[DFT (PBEsol)] Li2GeO3 (lithium metagermanate) (Cmc21, no. 36): static permittivity = 6.8 [measured: static permittivity 6.36 (powder, Hakki-Coleman microwave resonator)]
[revPBE] B2 thallium(I) chloride: bulk modulus = 16 GPa [measured: bulk modulus 23.8 GPa]
[r2SCAN with independent particles and HSE06's gap, where absorption reaches 1 per μm] Cs2AgF4 (Cmce, no. 64), structure from r2SCAN relaxation (remark: by direct transitions alone, 0.46 eV above the indirect gap): computed optical gap = 2.88 eV [measured: Cs2AgF4 (phase not stated): optical gap 2.2 eV (optical absorption)]
[r2SCANh] Cr23C6 (Fm-3m): net moment = 0.14 μB per atom
[r2SCAN+D3] TlInP2Se6 (P-1, no. 2) (remark: D3 may have made this false): energy of formation = -0.38 eV per atom
[AM05] half-Heusler LaPdBi: computed band gap = 0.32 eV [measured: band gap 0.05 eV (polycrystal, Arrhenius slope of high-temperature resistivity)]
[rVV10] SnNb2O6 (C2/c): volume = 13.4 Å³ per atom [measured: volume 12.87 Å³/atom (diffraction)]
[r2SCAN+D4, Reuss's bound, as under hydrostatic pressure] α-BiB3O6 (C2): bulk modulus = 29 GPa [measured: bulk modulus 38 GPa (high-pressure powder XRD)]